Calculated properties

A15 trichromium silicide, +3% biaxial strain in the (001) plane; r²SCAN; electronic density of states near the Fermi level (within about 0.2 eV) 0.681 states/eV per atom; direction-averaged in-plane stress σ_ip (positive for tension) 15.18 GPa
Mg6S2SeTe3 (space group P3m1); GW (G0W0 from HSE06); calculated VBM–CBM gap 3.29 eV
C6H14AgN4O12 (space group P-1), -1% biaxial strain in the (001) plane; r²SCAN; calculated VBM–CBM gap 0.00 eV
Mn2FeInN (space group P4/mmm); HLE17; electronic density of states near the Fermi level (within about 0.2 eV) 0.474 states/eV per atom; DOS spin polarization near E_F -60.56 %; maximum site-projected spin moment 3.297 Bohr magnetons
Ni5CuAl4 (space group P4/mmm); LDA (remark: doubtful: it includes the strain energy of another functional's geometry); formation energy from the elements -0.55 eV per atom
Ta3WCN2 (space group Imm2); r²SCAN; electronic density of states near the Fermi level (within about 0.2 eV) 0.292 states/eV per atom
ordered FeS0.25Te0.75 (space group P4mm), +4.5% biaxial strain in the (001) plane; PBEsol+DMFT; largest lasting magnetic moment of any d shell in the paramagnetic regime 1.857 Bohr magnetons; maximum equal-time d-shell moment 2.391 Bohr magnetons; quasiparticle mass enhancement factor m*/m_b 3.792
dicobalt boride (space group I4/mcm); optB86b-vdW; electronic density of states near the Fermi level (within about 0.2 eV) 1.067 states/eV per atom; DOS spin polarization near E_F -49.38 %; maximum site-projected spin moment 0.882 Bohr magnetons [expt.: ordered moment = 0.76 μB (tetragonal I4/mcm, for Co, magnetization)]
C5H8S3 (space group C2/c); rVV10; V/N 11.5 Å³ per atom
cesium vanadium trichloride (space group P6_3/mmc); TASK; maximum site-projected spin moment 2.743 Bohr magnetons [expt.: ordered moment = 1.97 μB (CsNiCl3 type, for V)]
ordered In0.5Al0.5N (space group P3m1); r²SCAN; V/N 12.9 Å³ per atom
Ba2SrMgTe4 (space group P2/m); LDA; formation energy from the elements -1.59 eV per atom